Simulation summary

When tetragonal PtAu5Ag4 in P4/mmm is calculated with DFT (PBEsol), the bulk modulus is 158 GPa. We ran BEEF-vdW on the (001) surface of monoclinic K2IrO4 in C2/m (5.8 Å film) and found that its net moment is 0.1 μB per atom. When tetragonal VFe2Zn3 in P4/mmm is calculated with HSE06 hybrid DFT, the volume is 14 Å³ per atom. When the (11-20) surface of Sc4Ag2ZnGa in R-3m (11.8 Å film) is calculated with HISS, the work function is 3.9 eV. We ran r2SCAN meta-GGA on the neutral Va_Sb defect (next to 4 Ga) in monoclinic InGa5As3Sb3 in Pm (24-atom cell, from the pure elements) (remark: doubtful) and found that its defect formation energy is 2.9 eV. We ran vdW-DF-cx on tetragonal PdAu4Ag3 in I4/mmm and found that its density of states within about 0.2 eV of the Fermi level is 0.306 states/eV per atom. When the Ni_Au defect in L12 AuCu3 in Pm-3m (1 in 8) is calculated with DFT (PBEsol), the density of states within about 0.4 eV of the Fermi level is 0.300 states/eV per atom. When the Pt_Co defect (14-fold site) in monoclinic Co5Al6 in C2/m (1 in 15) is calculated with r2SCAN meta-GGA, the substitution energy is -0.9 eV. We ran HSE06+D3 on a freestanding sheet of orthorhombic GaSeF in Pnnm (1 layer) and found that its calculated band gap is 4.2 eV. We ran OFR2 on a neutral H interstitial in Cr3As in Pm-3n (32-atom cell) and found that its density of states within about 0.4 eV of the Fermi level is 0.880 states/eV per atom. When the (100) surface of tetragonal In4AlP4As in I-4m2 (6.2 Å film) is calculated with r2SCAN meta-GGA, the electron affinity is 4.6 eV. We ran DFT-LDA on MnCu2Al Heusler alloy in Fm-3m and found that its density of states within about 0.4 eV of the Fermi level is 0.417 states/eV per atom, its spin polarisation near the Fermi level is -15.91 % and its largest spin moment on one atom is 3.039 μB. Experiment gives it an ordered moment of 3.7 μB (for Mn, 77 K, neutron diffraction). We ran optB86b-vdW on the neutral Va_Al defect in cubic ytterbium dialuminide in Fd-3m (24-atom cell, Yb-rich) (remark: doubtful: it includes the strain energy of another functional's geometry) and found that its defect formation energy is 0.9 eV. We ran r2SCAN+D3(BJ)+SOC on the Sb_Se defect in orthorhombic MgCd3SeTe3 in Amm2 (1 in 4) (remark: doubtful: it includes the strain energy of another functional's geometry) and found that its substitution energy is 2.1 eV. When cubic Ti3Zn2O in P4132 is calculated with vdW-DF2, the density of states within about 0.4 eV of the Fermi level is 0.880 states/eV per atom. We ran DFT (PBEsol) on tetragonal CoPt8 in I4/mmm and found that its density of states within about 0.4 eV of the Fermi level is 1.303 states/eV per atom, its spin polarisation near the Fermi level is -25.65 % and its largest spin moment on one atom is 2.067 μB.